Li3CaAsTe (Pmc21) was studied in r²SCAN, where its net spin moment equals 0.00 μB/atom.

Within r²SCAN, triclinic HgAuF4 (No. 2) is found to have a net spin moment of 0.00 μB/atom.

monoclinic FeCl2 (No. 12) was studied in r2SCAN+U+rVV10, where its maximum local magnetic moment equals 3.62 Bohr magnetons, its saturation magnetic polarisation J_s equals 0.00 T and its energy advantage of parallel spin alignment over the best alternative arrangement equals -1 meV per magnetic atom. Measurements on FeCl2 (hexagonal, R-3m) find an ordered moment of 4.4 μB (for Fe, neutron diffraction). Measurements on FeCl2 (phase not stated) find a saturation magnetisation of 0.758 T (single crystal, along c, 1.3 K, field-induced saturation of a metamagnet).

monoclinic Fe5B2 (No. 15) was studied in GGA-PBE, where its cell volume per atom equals 9.6 Å^3/atom.

tetragonal CsLaF4 (No. 123) was studied in r2SCANh, where its calculated bandgap equals 7.70 eV.

tetragonal SrFe4Al8 (No. 139) was studied in r²SCAN, where its formation enthalpy equals -0.25 eV atom⁻¹.

Within r2SCAN+rVV10, hexagonal Pb3TaS2 (No. 187) is found to have a cell volume per atom of 24.4 Å^3/atom.

Within r²SCAN, phoenicochroite (Pb2CrO5) is found to have a bulk elastic modulus of 41 GPa.

Within r²SCAN, brannerite-type ZnV2O6 is found to have a formation enthalpy of -2.33 eV atom⁻¹.

Within r²SCAN, UO3 (Fm-3m) is found to have a formation enthalpy of -2.52 eV atom⁻¹. Experimentally, UO3 (amorphous) has a formation enthalpy of -288.8 kcal/mol, or -3.131 eV/atom (298 K).

cubic Na6SbOI (No. 216) was studied in HSE, where its calculated bandgap equals 0.85 eV.

Ba5Fe2Po2O6 (I4/mmm) was studied in r²SCAN, where its cell volume per atom equals 21.5 Å^3/atom.

Within GGA-PBE, hexagonal ErIr3B2 (No. 191) is found to have a shear modulus G of 129.1 GPa and a modulus of elasticity of 331 GPa.

orthorhombic Sc5Ni3C6 (No. 25) was studied in r²SCAN, where its maximum local magnetic moment equals 0.22 Bohr magnetons, its saturation magnetic polarisation J_s equals 0.00 T, its magnitude of the spin polarization at the Fermi level equals 0.0 % and its energy advantage of parallel spin alignment over the best alternative arrangement equals 0.0 meV per magnetic atom.

Within r2SCAN+rVV10, orthorhombic ZrMnBe (No. 74) is found to have a net spin moment of 0.00 μB/atom.

triclinic Mn2CrTiO6 (No. 1) was studied in r2SCAN+U, where its calculated bandgap equals 0.75 eV.

triclinic AlTeI7 (No. 2) was studied in r2SCAN+D4, where its cell volume per atom equals 43.1 Å^3/atom. Experiment gives AlTeI7 (Pc) a volume of 45.50 Å³/atom (diffraction).

Sc2Pt2Ga (Immm) was studied in r²SCAN, where its formation enthalpy equals -1.15 eV atom⁻¹.

β-As2Te3 (R-3m) was studied in r2SCAN+D4, where its cell volume per atom equals 28.5 Å^3/atom. In the lab, As2Te3 (C2/m) shows a volume of 28.47 Å³/atom (diffraction).

NiFeO(PO4) (C2/c) was studied in r2SCAN+U, where its maximum local magnetic moment equals 3.98 Bohr magnetons, its saturation magnetic polarisation J_s equals 0.00 T and its energy advantage of parallel spin alignment over the best alternative arrangement equals -64.1 meV per magnetic atom.

Within GGA-PBE, orthorhombic TiFeP (No. 62) is found to have a crystallographic density D_x of 6.08 g/cm3, an energy above the convex hull of competing phases of -103 meV per atom, a cohesive energy E_c of 5.64 eV atom⁻¹ and a DOS at the Fermi level of 0.91 per eV per atom.

orthorhombic CsZn2AlS4 (No. 46) was studied in GGA-PBE, where its net spin moment equals 0.00 μB/atom.

Within HSEsol, rhombohedral ordered Cs0.8Rb0.2Br (No. 166) is found to have a formation enthalpy of -1.91 eV atom⁻¹.

Gd2Pd2O5 (P42/m) was studied in r²SCAN, where its crystallographic density D_x equals 8.74 g/cm3, its energy above the convex hull of competing phases equals -26 meV per atom and its cohesive energy E_c equals 5.75 eV atom⁻¹.